Calculated properties

ZrPtS2Se2 (space group P3m1), +2.25% shear strain between [0001] and [1-100] | DFT-HSE06 | calculated band gap: 0.51 eV
Cs4SnPI3 (space group P-6m2) | DFT-HSE06 | calculated band gap: 0.00 eV
ZnSnO2 (space group Pmm2) | HSE06@PBE | calculated band gap: 1.95 eV
In2GaAlS6 (space group P-6m2) | GW (G₀W₀@PBE) | calculated band gap: 0.90 eV
W4S5Se3 (space group Pm) | GW (G₀W₀@PBE) | calculated band gap: 1.33 eV
NiCu3 (space group Cmmm), -1.2% (100) biaxial strain | DFT-PBEsol | calculated band gap: 0.00 eV; vs observed: unstrained Cu0.75Ni0.25 (alloy, Fm-3m): band gap = 0 eV (metallic, no gap)
GeC5 (space group P3m1), (0001)-plane biaxial strain: +2.4%, cell clamped out of plane | DFT-r2SCAN | calculated band gap: 1.53 eV
Zn2BiNbN4 (space group Pm), +1.5% biaxial strain in the (010) plane | revPBE | calculated band gap: 0.86 eV
Ga3N2P (space group P3m1) | LAK | calculated band gap: 0.00 eV
1T-HfS2, -1% [11-20] uniaxial strain | GW (G₀W₀@PBE) | calculated band gap: 1.73 eV; vs observed: HfS2 (P-3m1): band gap = 1.96 eV (n-type)
Ga4P3Sb (space group Amm2) | WC (remark: doubtful: the gap is so narrow that the bands may be crossed or inverted) | calculated band gap: 0.05 eV
CdZn2Te3 (space group C2221), +1.5% biaxial strain in the (100) plane | GLLB-SC | calculated band gap: 1.53 eV
Hf2Se3S, sheet | DFT-PBE | calculated band gap: 0.65 eV
RuCo3Si4 (space group R3), +3% [0001]/[1-100] shear strain | DFT-PBEsol | calculated band gap: 0.00 eV
LaBiAl2O6 (space group P4/nbm) | PBEsol+D3(BJ) | calculated band gap: 2.92 eV
PbO (space group Pmn21), +1.6% biaxial strain in the (010) plane | PBE0@PBE (remark: doubtful: the step to a band edge, which was taken from another method's bands, may not hold here) | calculated band gap: 3.31 eV; vs observed: unstrained PbO (litharge (α, tetragonal), P4/nmm): band gap = 1.9 eV
Sc2NBr3 (space group Ibam), at 3 gigapascals | DFT-PBEsol | calculated band gap: 1.60 eV
AlOF (space group Pmmn) | HSE06@PBE | calculated band gap: 7.39 eV
Ga3AlN4 (space group P3m1), (0001)-plane biaxial strain: +3%, cell clamped out of plane | HSE06@PBE | calculated band gap: 3.15 eV; vs observed: Ga3AlN4 (alloy, P63mc): band gap = 3.95 eV (film, 106 nm, 300 K, spectroscopic ellipsometry)
Fe (space group I4/mmm), -1.6% [100] uniaxial strain | DFT-PBEsol | calculated band gap: 0.00 eV; vs observed: unstrained Fe (Im-3m): band gap = 0 eV (a metal, no gap)
Bi3Sb5 (space group R3m), +2.25% [0001]/[11-20] shear strain | DFT-PBE | calculated band gap: 0.00 eV
MnP-type CrP, -0.75% (001) biaxial strain | DFT-r2SCAN | calculated band gap: 0.00 eV
YNbO4 (space group P2_1), -3% (001) biaxial strain | DFT-PBEsol | calculated band gap: 2.63 eV; vs observed: unstrained YNbO4 (C2/c): band gap = 4.1 eV (powder, absorption edge and luminescence excitation)
NaLiO (space group I4/mmm) | PBE0@PBE | calculated band gap: 3.69 eV
Cu3NbS2O2 (space group Cmm2) | DFT-PBEsol | calculated band gap: 1.21 eV
NiCO3 (space group R-3c), +2% uniaxial strain along [11-20] | DFT-r2SCAN | calculated band gap: 2.93 eV
CdHg4Se5 (space group I-4m2) | r2SCANh | calculated band gap: 0.16 eV
Au3CuSn4 (space group C2/m), +1% (001) biaxial strain | DFT-r2SCAN | calculated band gap: 0.00 eV
3R-MoSe2 | PBE0@PBE | calculated band gap: 1.94 eV; vs observed: MoSe2 (3-layer polytype, R3m): optical gap = 1.51 eV (nanostructure, 2 layers, photoluminescence)
CdSnTe2 (space group Cmmm), +3% [010]/[001] shear strain | DFT (LDA) | calculated band gap: 0.00 eV
LiAgGa2S4 (space group I-42m), +2.4% (001) biaxial strain | DFT-PBEsol | calculated band gap: 1.29 eV
FePdCo2 (space group I4/mmm), -2.4% (001) biaxial strain | DFT (LDA) | calculated band gap: 0.00 eV